rVV10 predicts that HfSnSe2Te2 [Cm] (on the lattice of HfTiSe2Te2) has a DOS within ~0.2 eV of EF of 0.321 states/eV per atom, a polycrystalline shear modulus in the Voigt-Reuss-Hill approximation of 17.89 GPa, a VRH Young's modulus of 47.58 GPa and a ν_VRH of 0.330.
HSE06@PBE predicts that W4S3Se5 [Pm] (biaxially strained by -0.8% in the (001) plane) has a theoretical bandgap energy of 1.39 eV.
r²SCAN gives Ga3In2P4As [Cm] (pressurized to 2 GPa) an electron effective mass of 0.10 m0.
TASK gives Co3Ru4W [Cmm2] (pressurized to 1.5 GPa) a DOS within ~0.2 eV of EF of 0.938 states/eV per atom, a near-EF spin polarization of -8.91 % and a largest atomic spin magnetic moment of 1.527 Bohr magnetons.
r²SCAN gives BaSr2Ag4 [Immm] a DOS within ~0.2 eV of EF of 0.474 states/eV per atom.
HSE06+D3(BJ) gives Sn3Ta2Te10 [P-3m1] (biaxially strained by +3% in the (0001) plane) a theoretical bandgap energy of 0.00 eV.
PBEsol gives IrLaSbO6 [P312] an optical reflectance for 589 nm light of 18.86 %, a n at 589 nm of 2.515, an optical constant k at λ = 589 nm of 0.209, a n at 193 nm of 2.277 and an optical constant k at λ = 193 nm of 1.563.
As measured, LiO (P63/mmc) has a volume of 8.37 Å³/atom (diffraction). SevenNet-l3i5 (machine-learned potential) predicts that Föppl-structure dilithium peroxide (initial space group P63/mmc) has a volume per atom of 8.4 Å^3/atom.
PET-MAD-S 1.6 (machine-learned potential) gives Sr3W2N6 [I4/mmm] a formation energy from the elements of -1.11 eV/atom.
PBEsol gives SnCd2Sr3Ge [C2/c] (remark: doubtful: it relaxed to a cell whose proportions differ from the given one's by over 8%) a DOS within ~0.4 eV of EF of 0.565 states/eV per atom and an energy relative to the Imm2 ordering of -2.247 meV per atom.
HSE06 gives Al5GaSb5As [P1] a theoretical bandgap energy of 1.49 eV.
HSE06 predicts that Cu2CdSiSe2Te2 [C2] (-2% uniaxial strain along [001]) has a d_max from Te to its first coordination shell of 2.822 Å and an average lateral strain of 0.774 %.
SevenNet-0 (machine-learned potential) gives K3CsS2 [P-4m2] a lowest ω_opt(Γ) (< 0 if imaginary) of 35.65 cm^-1.
SCAN+rVV10 predicts that C9H11ClN2O [P-1] (pressurized to 0.5 GPa) (remark: doubtful) has an electron effective mass of 4.99 m0.
SOGGA gives CoCsS2 [Immm] (biaxially strained by -2.25% in the (100) plane) a DOS within ~0.2 eV of EF of 0.855 states/eV per atom, a near-EF spin polarization of -30.28 % and a largest atomic spin magnetic moment of 0.724 Bohr magnetons.
r²SCAN gives V11Mn [Immm] a DOS within ~0.4 eV of EF of 1.392 states/eV per atom, a polycrystalline shear modulus in the Voigt-Reuss-Hill approximation of 34.25 GPa, a VRH Young's modulus of 97.26 GPa, a ν_VRH of 0.420, an aggregate compressional wave velocity VP of 6.143 km s⁻¹ and a transverse elastic wave velocity in the polycrystal of 2.282 km s⁻¹.